Simulation summary

formula  space group  system  theory  remark  result  expt.
B2 RuAl  Pm-3m  +0.8% biaxial strain in the (110) plane  HSE06  -  volume 13 Å³/atom  unstrained RuAl (Pm-3m): volume = 13.39 Å³/atom (diffraction)
ScHfAu4 intermetallic  C2/m  -  AM05  doubtful: it includes the strain energy of another functional's geometry  formation energy -0.7 eV/atom  -
Ag5Al7 intermetallic  Amm2  -  HSE06  -  volume 17 Å³/atom  -
InGa6Sb5As2  R3m  -1.5% biaxial strain in the (0001) plane  r2SCAN  -  volume 27 Å³/atom  -
barium technetium selenide (Ba2TcSe4)  I4/mmm  -1.2% biaxial strain parallel to (100)  PBEsol  -  computed band gap 0.0 eV  -
SiSn  P63mc  -  r2SCAN  -  shear modulus (Hill average) 42.05 GPa; Young's modulus (Hill average) 103.3 GPa; elastic constant C11 124.3 GPa; elastic constant C12 38.45 GPa; elastic constant C13 27.38 GPa  -
Rh8AgAu  P2/m  -  HSE03  -  volume 14 Å³/atom  -
Gd2Fe2O3Se2  I4/mmm  -  MACE-MPA-0 (machine-learned potential)  -  bulk modulus 84 GPa  -
C10H14N4NiO10  P-1  at 2 GPa  HSE06  -  mean electron effective mass 5.58 m_e  -
BaCaHgP2  P1  P1 order with 50% unlike pairs  PET-MAD-S 1.6+D3(BJ) (machine-learned potential)  -  formation energy -1.0 eV/atom  -
magnesium zinc molybdenum arsenide (MgZnMo2As4)  P-3m1  -  r2SCAN  -  volume 18 Å³/atom  -
calcium gold selenide (CaAu2Se2)  P-3m1  -  r2SCAN+D3(BJ)  doubtful: it includes the strain energy of another functional's geometry  formation energy -0.7 eV/atom  -
Ti7Mo6 intermetallic  R-3m  +1.5% biaxial strain parallel to (0001)  r2SCAN  -  density of states within about 0.4 eV of the Fermi level 1.064 states/eV per atom; energy relative to the unstrained cell 6.705 meV/atom; mean in-plane stress, positive in tension 4.389 GPa  -
C12H6N2O2S2  P21/c  under an applied pressure of 4 GPa  rSCAN  doubtful  mean electron effective mass 1.68 m_e  -
defect chalcopyrite mercury gallium selenide  I-4  uniaxial strain ε = +1% along [001]  PBEsol  -  volume 26 Å³/atom  -
Y2ZnSnO6  C2/m  on the lattice of Y2ZnPtO6  HSE06  -  mean distance to the nearest neighbour 2.051 Å; mean distance from the Sn site to its 6 nearest neighbours 2.029 Å  -